(10-10)-oriented Na2LiF3 surface (space group P-3m1), thickness t = 8.2 Å by PBE+D4 -> E_vac − E_VBM 6.80 eV
GeSi2O6 (space group C2), Bi on the Si site (Bi_Si), 1/8 substitution by GGA-PBE -> total spin moment ms of the cell 1 μB, largest atomic spin magnetic moment 0.266 μB
CdGeSe3 (space group R3m), 2D sheet, 2-layer stack by GGA-PBE -> calculated band gap 0.00 eV
ScAgP2S6 (space group P-31c) by PBE+D3(BJ) -> average volume per atom 20.5 Å3/atom; vs experiment: volume 21.28 Å³/atom (diffraction)
MgPbCSe (space group R3m) by PBE+D3(BJ) -> N(E) within ~0.4 eV of EF 0.273 states/eV per atom
RbBr (space group Immm), Ba on the Rb site (Ba_Rb), +3% biaxial strain in the (110) plane, 1/16 doping by GGA-PBE -> unit cell dimension a 4.888 Å, cell parameter along the b axis 5.112 Å, lattice parameter c 7.229 Å, average distance from the dopant site to its 6 nearest neighbors 3.304 Å, volume change per atom 0.847 %
AgZn2InSe4 (space group P1) by GGA-PBE -> unit cell dimension a 4.168 Å, cell parameter along the b axis 7.270 Å, lattice parameter c 7.314 Å
rock-salt HfN (space group Fm-3m), (001) surface, 13.6 Å film by GGA-PBE -> surface energy σ 1.42 J m⁻²